According to PBE+D3(BJ), HfTiCl$_8$ [P2] (uniaxial strain ∥ [001]: +3%) has a volume of 26.8 Å³/atom.
According to r2SCAN, AuSi2N3 [Cmc21] has a mean electron effective mass of 1.29 m_e.
At the PBE level, GeSi$_2$ [P-3m1] (uniaxial strain ∥ [1-100]: -2.4%) (remark: doubtful: the gap is so narrow that the bands may be inverted) shows a hole mass (harmonic mean over directions) of 0.175 m_e.
At the PBE level, ScLuTi$_2$O$_6$ [P-3m1] shows a volume of 12.1 Å³/atom.
According to PBE, Hf$_2$GeO$_6$ [Immm] has a volume of 10.5 Å³/atom.
According to PET-OMat-S (machine-learned potential), Ge$_3$SiO$_8$ [Cmmm] ((100) in-plane biaxial strain of +1%) has an energy relative to the unstrained cell of 3.452 meV/atom and a mean in-plane stress, positive in tension of 5.770 GPa.
According to PBE, GeSi$_{11}$ [P-4m2] ((001) in-plane biaxial strain of +1.2%) has a strain normal to the (001) plane of -0.889 %.
According to r2SCAN, CaSrZr$_2$O$_6$ [P4/mmm] has a volume of 14.1 Å³/atom.
At the SevenNet-l3i5 (machine-learned potential) level, TiCoIrAl [Pmmm] (-2% biaxial strain in the (010) plane) shows a volume of 13.3 Å³/atom.
At the PBEsol level, open-framework Si (Si24) [Cmcm] shows a volume of 21.6 Å³/atom. In the lab, Si (Fd-3m) shows a volume of 20.02 Å³/atom (300 K, diffraction).
At the PBE level, NaO [Immm] (-3.6% biaxial strain in the (010) plane) shows a longest distance from O to its first shell of neighbours of 1.540 Å and a strain normal to the (010) plane of 2.245 %.
At the PBE level, MgIrAs$_2$ [R3m] shows a volume of 23.9 Å³/atom.
At the PBE level, InSi2TaO8 [I-4m2] shows a formation energy of -2.49 eV/atom.
According to PBE, δ3-MoN (uniaxial strain ∥ [0001]: +1%) has a mean transverse strain of -0.301 %.
At the PET-MAD-S 1.6 (machine-learned potential) level, MgAl$_3$B$_8$ [Pmmm] ((001) plane strained biaxially by +3.6%, remaining dimensions unchanged) shows a lowest optical phonon at the zone centre (negative if imaginary) of 183.7 cm⁻¹.
At the PBE level, ZrTi$_3$Si$_8$ [C222] shows a density of states within about 0.4 eV of the Fermi level of 0.351 states/eV per atom.
At the LDA level, VPt$_3$S$_8$ [P2/m] (using the VPt$_3$Se$_8$ cell parameters) shows a calculated band gap of 0.00 eV.
At the MACE-MPA-0 (machine-learned potential) level, VOF [R-3] shows a volume of 11.1 Å³/atom.
According to r2SCAN, famatinite-type Cu$_3$SbSe$_4$ has a volume of 22.7 Å³/atom. In experiments on it, the volume is 22.59 Å³/atom (diffraction).
According to r2SCAN, Fe$_3$Sn [Fm-3m] (FM spin arrangement) has a density of states within about 0.4 eV of the Fermi level of 0.814 states/eV per atom, a spin polarisation near the Fermi level of -60.23 % and a largest spin moment on one atom of 2.788 μB. In experiments on Fe3Sn (P63/mmc), the ordered moment is 2.27 μB (single crystal, for Fe, 2 K, SQUID saturation magnetisation per Fe).
At the PBEsol level, Co2PtO4 [Imma] (remark: not the ground state) shows a calculated band gap of 0.00 eV.
At the HSE06@PBE level, BaCdAs2O7 [P-1] (+3% biaxial strain in the (001) plane) shows a calculated smallest direct gap of 4.334 eV.
At the PBEsol level, a two-dimensional structure of NbSe$_2$ (biaxial in-plane strain ε = +2.4%) (remark: without LO-TO splitting) shows a highest zone-center phonon frequency of 277 cm-1.
At the PBE+D3 level, AgCuS [Cmcm] ((100) plane strained biaxially by +2.25%, remaining dimensions unchanged) shows a calculated smallest direct gap of 0.197 eV. Measurements on unstrained AgCuS (room-temperature orthorhombic (beta), Cmc21) find a band gap of 1.25 eV (powder, 300 K, diffuse reflectance).
According to PBEsol, LiCu2H6 [P321] has a density of states within about 0.2 eV of the Fermi level of 0.119 states/eV per atom.
At the r2SCAN level, PbSe$_2$O$_5$ [P2$_1$/c] (uniaxial strain ∥ [010]: -1%) shows a mean electron effective mass of 1.66 m_e.
According to LDA, Sr$_2$ZrPbO$_6$ [P4/mmm] (using the Ba$_2$ZrPbO$_6$ cell parameters) has a lowest optical phonon at the zone centre (negative if imaginary) of -189.7 cm⁻¹.
According to r2SCAN, TiNbMo$_2$ [Imm2] ((001) in-plane biaxial strain of -2.25%) has a density of states within about 0.2 eV of the Fermi level of 0.734 states/eV per atom.
According to r2SCAN+rVV10, PbSiCTe [R3m] (at 1 GPa) has a volume of 25.6 Å³/atom.
According to PBE0, TiGeO$_4$ [Cmmm] has a calculated smallest direct gap of 3.495 eV.
According to PBE+D3, In$_6$AlAs$_5$Sb$_2$ [Cm] has a calculated band gap of 0.00 eV.
At the LDA level, Co$_4$PtGe [P-6m2] (remark: doubtful: it includes the strain energy of another functional's geometry) shows a formation energy of 0.05 eV/atom.